Computed values

r2SCAN+rVV10 run on CrVO4-type indium vanadate, (112) facet finished: surface energy = 1.0 J/m²
DFT-r2SCAN run on TlPaO3 (space group Pm-3m) finished: calculated least direct gap = 3.31 eV
r2SCAN+rVV10 run on SnGe2Si2 (space group C2/m) finished: shear modulus = 49 GPa, Young's modulus = 119 GPa
DFT-r2SCAN run on Sr7In (space group No. 62) finished: density = 2.93 g/cm³, cohesive energy = 2.03 eV/atom, states at Fermi level = 0.66 per eV per atom
DFT-r2SCAN run on Rh2In2Sn (space group No. 11) finished: formation energy = -0.5 eV per atom
DFT-r2SCAN run on RhCuAs (space group No. 62), (101) facet finished: work function = 4.8 eV
DD-r2SCANH run on Mg2TiO4 (magnesium orthotitanate) (space group No. 62) finished: calculated band gap = 7.7 eV
r2SCANh run on Al4Si3O12 (space group No. 23) finished: volume = 9 Å³ per atom
r2SCAN+rVV10 run on SnSe2 (tin diselenide) (space group No. 12) finished: density = 5.83 g/cm³, energy above competing phases = 27 meV/atom, cohesive energy = 3.37 eV/atom [experiment: SnSe2 (P-3m1): cohesive energy = 3.03 eV per atom (heats of formation); SnSe2 (trigonal, P-3m1): density = 6.01 g/cm³]
r2SCAN+rVV10 run on Tb3AsSe3 (space group No. 214) (remark: 4f moments left out) finished: net magnetic moment = 0.0 μB per atom
DFT-PBEsol run on LaBi3O6 (space group No. 206) finished: density = 8.33 g/cm³, energy above competing phases = 65 meV/atom
DFT-r2SCAN run on Mg3Be12Sc2N12 (space group No. 162) finished: volume = 8 Å³ per atom
DFT-r2SCAN run on Sc2MgZrAs4 (space group I4/mmm) finished: shear modulus = 57 GPa, Young's modulus = 141 GPa
DFT-HSE06 run on Zn2BeS3 (space group Cc) finished: calculated least direct gap = 4.33 eV
DFT-r2SCAN run on NiHf11O24 (space group P2) finished: density = 9.33 g/cm³, energy above competing phases = 64 meV/atom, cohesive energy = 7.46 eV/atom
DFT-r2SCAN run on Fe2Co3NiCuTe (space group No. 166) finished: density = 7.95 g/cm³, energy above competing phases = 50 meV/atom, cohesive energy = 4.40 eV/atom, states at Fermi level = 0.52 per eV per atom
DFT-r2SCAN run on cesium titanium iodide double perovskite finished: net magnetic moment = 0.0 μB per atom
DFT-HSE06 run on Mg3CdTe4 (space group No. 215) finished: calculated least direct gap = 2.76 eV [experiment: Mg3CdTe4 (alloy, F-43m): band gap = 2.8 eV (film)]
DFT-HSE06 run on K4Ga2O3(O2)2 (space group No. 2) finished: calculated least direct gap = 4.13 eV, calculated band gap with spin-orbit coupling = 4.12 eV
DFT-r2SCAN run on Co2Ni2Pt5 (space group No. 12) (remark: the magnetic order is undecided) finished: largest atomic moment = 2.22 μB, magnetisation = 0.00 T, size of the spin polarisation at Fermi level = 0.00 %, lead of parallel spins over the best other order = -1 meV per magnetic atom
DFT-r2SCAN run on TiGeO4 (space group No. 31), V_O^0 defect finished: change of the net moment by a vacancy = 0.00 μB
DFT-r2SCAN run on CaCu3Al2 (space group No. 62) finished: shear modulus = 40 GPa, Young's modulus = 103 GPa
r2SCAN+rVV10 run on Ca2Zn2As2S (space group No. 166) finished: bulk modulus = 66 GPa
r2SCAN+rVV10 run on Sc5PbB8Bi (space group No. 156) finished: mean surface energy of the equilibrium shape = 0.71 J/m², share of the equilibrium shape on its main form of face = 78 %, flatness of the equilibrium shape = 6.3, elongation of the equilibrium shape = 1, sphericity of the equilibrium shape = 0.55, formation energy of a 5 nm particle = -0.623 eV per atom
r2SCAN0 run on Sr8Ca7CrO16 (space group Cm) finished: calculated band gap = 4.2 eV
DFT-HSE06 run on In8Ga24O47Te (space group No. 1) finished: formation energy = -1.8 eV per atom
DFT-r2SCAN run on MgGa2S4 (magnesium thiogallate) (space group No. 15) finished: formation energy = -1.1 eV per atom
the study of a defect in DD-RSH-CAM (on r2SCAN's structures) run on HgTiO3 (mercury titanate) (space group No. 14), V_O defect finished: defect's donor level by DD-RSH-CAM, below the conduction-band bottom = 1.77 eV, defect's deepest level by DD-RSH-CAM, from the nearer band edge = 1.77 eV
DFT-PBEsol run on Y3Rh2 (space group No. 127) finished: net magnetic moment = 0.0 μB per atom
DFT-r2SCAN run on SrPtO3 (space group No. 185) finished: density = 7.85 g/cm³, energy above competing phases = 17 meV/atom, cohesive energy = 4.90 eV/atom
DFT-HSE06 run on Mg11As4Se5 (space group No. 166) finished: calculated band gap = 1.7 eV
DFT-PBEsol run on Nb2MoO3 (space group No. 123) finished: bulk modulus = 278 GPa